DFT results

With HSE06, we obtain for RaSnO3 in No. 194 a theoretical direct gap Eg^dir of 3.23 eV.
With r2SCAN+U, we obtain for MnFe2Sb2(PO4)6 in No. 148 a theoretical direct gap Eg^dir of 2.94 eV and a theoretical Eg (with SOC) of 2.88 eV.
Calculations on AgPaO3 in No. 167 with HSE06 yield a theoretical direct gap Eg^dir of 4.02 eV and a theoretical Eg (with SOC) of 3.76 eV.
Calculations on SrMgHf2S6 in No. 12 with HSE06 yield a theoretical direct gap Eg^dir of 3.02 eV and a theoretical Eg (with SOC) of 2.51 eV.
Calculations on ordered Zr0.5Ti0.5NiGe in No. 115 with HSE06 yield a theoretical direct gap Eg^dir of 0.81 eV and a theoretical Eg (with SOC) of 0.80 eV.
Calculations on BeAl2SeS3 in No. 62 with HSE06+D3 yield a theoretical direct gap Eg^dir of 3.18 eV, a theoretical Eg (with SOC) of 3.17 eV, a crystallographic density Dx of 2.94 g/cm3 and an energy above the convex hull of competing phases of 123 meV per atom.
With PBE0, we obtain for Ac2SiO5 in No. 14 a theoretical direct gap Eg^dir of 6.27 eV, a theoretical Eg (with SOC) of 6.13 eV, a crystallographic density Dx of 7.29 g/cm3 and an energy above the convex hull of competing phases of -52 meV per atom.
Calculations on Sb3AsS4Br4 in No. 1 with HSE06 yield a theoretical direct gap Eg^dir of 2.56 eV and a theoretical Eg (with SOC) of 2.33 eV.
With r2SCAN, we obtain for Co2Cr3O12 in No. 230 (no spin) a theoretical direct gap Eg^dir of 1.03 eV.
With HSE06, we obtain for Na2SrV4O12 in No. 125 a theoretical direct gap Eg^dir of 4.58 eV and a theoretical Eg (with SOC) of 4.58 eV.
Calculations on InGaZrSn4O13 in No. 12 with HSE06 yield a theoretical direct gap Eg^dir of 3.40 eV, a theoretical Eg (with SOC) of 3.40 eV, a crystallographic density Dx of 6.31 g/cm3 and an energy above the convex hull of competing phases of 36 meV per atom.
With HSE06, we obtain for Ba2YAlO5 in No. 11 a theoretical direct gap Eg^dir of 5.11 eV.
With HSE06, we obtain for Li3SnF6 in R-3 a theoretical direct gap Eg^dir of 4.45 eV and a theoretical Eg (with SOC) of 4.36 eV.
Calculations on ordered Cs0.5Rb0.5TlTe2 in No. 97 with HSE06 yield a theoretical direct gap Eg^dir of 1.36 eV and a theoretical Eg (with SOC) of 0.60 eV.
Calculations on LuPuO4 in No. 166 with HSE06 yield a theoretical direct gap Eg^dir of 2.96 eV.
Calculations on Cd2CoTeO6 in P21/c with HSE06 yield a theoretical direct gap Eg^dir of 2.16 eV.
In experiments on Mg3As2 (Ia-3), the band gap is 2.6 eV (cubic). With HSE06, we obtain for Mg3As2 in No. 206 a theoretical direct gap Eg^dir of 2.04 eV.
As measured, AgAlS2 (chalcopyrite, I-42d) has a band gap of 3.13 eV and a density of 3.93 g/cm³ (298 K). Calculations on AgAlS2 in No. 33 with HSE06 yield a theoretical direct gap Eg^dir of 3.31 eV, a crystallographic density Dx of 3.84 g/cm3 and an energy above the convex hull of competing phases of -92 meV per atom.
Calculations on SrCaAgIO6 in No. 4 with HSE06 yield a theoretical direct gap Eg^dir of 2.85 eV, a theoretical Eg (with SOC) of 2.83 eV, a crystallographic density Dx of 5.45 g/cm3 and an energy above the convex hull of competing phases of 0 meV per atom.
Calculations on perovskite BaHfS3 with HSE06 yield a theoretical direct gap Eg^dir of 2.06 eV and a theoretical Eg (with SOC) of 1.95 eV.
With HSE06, we obtain for Ge2Si17 in No. 146 a theoretical direct gap Eg^dir of 1.41 eV, a theoretical Eg (with SOC) of 1.09 eV, a crystallographic density Dx of 2.67 g/cm3 and an energy above the convex hull of competing phases of 5 meV per atom.
Measurements on TeO2 (P41212) find a smallest direct gap of 3.79 eV (alpha-TeO2 (paratellurite), powder, diffuse reflectance spectroscopy). Calculations on paratellurite (TeO2) with HSE06 yield a theoretical direct gap Eg^dir of 4.26 eV.
Calculations on Mg2Zn2(NH2)3F5 in No. 1 with HSE06 yield a theoretical direct gap Eg^dir of 5.32 eV and a crystallographic density Dx of 2.17 g/cm3.
Calculations on HgW2Se2S2 in P-3m1 with HSE06 yield a theoretical direct gap Eg^dir of 0.37 eV and a theoretical Eg (with SOC) of 0.34 eV.